DFT results

Within GFN1-xTB (tight binding), β-Ag2HgI4 (biaxial ε∥ = +1.2%, (001) plane) is found to have a volume of 37.7 Å³/atom. Measurements on unstrained Ag2HgI4 (I-4) find a volume of 36.01 Å³/atom (diffraction). Within r²SCAN, WAl [Cmmm] is found to have a density of states within about 0.2 eV of the Fermi level of 0.412 states/eV per atom and a mean Fermi velocity of 7.409 10⁵ m/s. Within r²SCAN, Ti2CS2 [I4/mmm] (at 4 GPa) (remark: doubtful) is found to have a density of states within about 0.2 eV of the Fermi level of 0.237 states/eV per atom. Within GFN1-xTB (tight binding), ordered GaP0.625As0.375 [Pm] (remark: without LO-TO splitting) is found to have a top optical phonon of 326 cm-1. Within PBE+D3(BJ), AlBP2 [P-3m1] (at 8 GPa) is found to have a lattice constant a of 3.174 Å, a lattice constant c of 12.14 Å, a density of 3.127 g/cm³, a mean distance to the nearest neighbour of 2.061 Å, a shortest distance from B to its first shell of neighbours of 1.894 Å and a longest distance from B to its first shell of neighbours of 1.894 Å. AlVAs2I2 [Cm] (-3% uniaxial strain along [010]) was studied in LDA, where its net moment equals 0.00 μB/atom. Within GGA-PBEsol, perovskite RbMnF3 [Pm-3m] (+2% biaxial strain in the (001) plane) is found to have a largest spin moment on one atom of 4.076 μB, an energy relative to the unstrained cell of 4.122 meV/atom and a mean in-plane stress, positive in tension of 2.209 GPa. Within LDA, Hf5CN4 [R-3m] (biaxial ε∥ = -1.5%, (0001) plane) is found to have a lattice constant a of 3.131 Å, a lattice constant c of 39.28 Å, a density of 14.35 g/cm³, a mean distance to the nearest neighbour of 2.224 Å, a shortest distance from C to its first shell of neighbours of 2.229 Å and a longest distance from C to its first shell of neighbours of 2.229 Å. CoNiZnF6 [P4_2nm] was studied in PBE+U, where its largest spin moment on one atom equals 2.790 μB. Within PBE+U, PbFe2O3 [P2_1/m] is found to have a largest spin moment on one atom of 3.700 μB. hcp Pd was studied in PET-OMAD-S (machine-learned potential), where its elastic constant C44 equals 28.78 GPa, its Poisson's ratio (Hill average) equals 0.417, its longitudinal speed of sound in a polycrystal equals 4.465 km/s, its transverse speed of sound in a polycrystal equals 1.682 km/s and its elastic Debye temperature equals 232.5 K. Experiment gives Pd (Fm-3m) a Poisson's ratio of 0.39 (296 K, annealed). Experiment gives Pd (cubic, Fm-3m) a transverse speed of sound of 2.005 km/s (0 K). Experiment gives Pd (fcc, Fm-3m) a longitudinal speed of sound of 4540 m/s, or 4.54 km/s (293 K). Experiment gives Pd (phase not stated) a Debye temperature of 275 K (calorimetric, from heat capacity near T = half theta). ZnSnO3 [R3c] (biaxial ε∥ = -1.2%, (0001) plane) was studied in rev-vdW-DF2 (remark: doubtful), where its hole mass (harmonic mean over directions) equals 2.293 m_e. CrVO4 [P-42_1m] (biaxial ε∥ = +2.4%, (100) plane) was studied in PBEsol+U, where its computed band gap equals 0.53 eV. Measurements on CrVO4 (Cmcm) find an optical gap of 2.62 eV (from a Tauc plot for direct transitions, at room temperature, by optical absorption, on a pressed polycrystalline pellet). Within HSE06+SOC, TiO2 [Fm-3m] (on the lattice of HfO2) is found to have a computed smallest direct gap of 2.971 eV. In the lab, unstrained TiO2 (anatase, I41/amd) shows a smallest direct gap of 3.98 eV (experiment quoted from earlier work). TiSnS2Se2 [P3m1] was studied in PET-OMat-S+D3(BJ) (machine-learned potential), where its elastic constant C44 equals 5.28 GPa. HfSi3O8 [C2] was studied in SevenNet-0 (machine-learned potential), where its volume equals 18.9 Å³/atom.